Calculated properties

formula  space group  case  method  remark  total magnetic moment per atom [μB per atom]  experiment
monoclinic Ga6Zn6Fe  C2/m  -  PBEsol+SOC  -  0.06  -
tetragonal Ag3TiZr2  P4/mmm  in the Zr2TiZn3 lattice  r2SCAN  -  0.48  -
CuS2O7  P-1  -  HSE06  -  0.10  -
tetragonal BeMnSe2  P-4m2  spiral order, spins rotating in 120° steps  PBEsol  -  0.00  -
FeAl  Pm-3m  +2% uniaxial strain along [110], other dimensions held  HISS  doubtful: the cells may be in different spin or electronic states, so their differences needn't come from the stated change  1.23  -
NiAg2Mn2O6  R-3  -  rSCAN  not the ground state  0.73  -
CrCu2ZnN  P4/mmm  -3% biaxial strain in the (001) plane  PBEsol+SOC  -  0.23  -
NiAlAsSe  R3m  on the lattice of ZnAlAsSe  LDA  doubtful  0.00  -
C8H5NiS5  P21  at 1.5 GPa  PBEsol  -  0.05  -
Mn2CoSn  F-43m  at 20 GPa  LAK  -  2.19  Mn2CoSn (F-43m) at ambient pressure: saturation moment per atom = 0.745 μB (polycrystal, 5 K, SQUID)
trigonal Mn2PbF6  P-31m  in the ferromagnetic phase  PBEsol0  -  1.11  -
cubic Ir2FeGe  Fm-3m  -  vdW-DF2  -  0.91  -